Simulation summary

| Crystal | Space group | Functional | Atomic volume [Å^3/atom] | measured |
|---|---|---|---|---|
| Y2O | Fddd | DFT-HSE06 | 20.1 | - |
| Al2PtCa | R3m | DFT-r2SCAN | 21.4 | - |
| Hg3Mg3S4Se2 | P3m1 | DFT-HSE06 | 25.4 | - |
| InZnPtTi | F-43m | BEEF-vdW | 17.2 | - |
| Hg3Cd3Se5Te | P3m1 | DFT-r2SCAN | 30.2 | - |
| Ba2OTe | P4/nmm | DFT-r2SCAN | 32.4 | volume 31.49 Å³/atom (200 K, diffraction) |
| Al3WTa2 | R-3m | DFT-r2SCAN | 16.0 | - |
| BaSrO2 | I41/amd | DFT-PBEsol | 18.8 | - |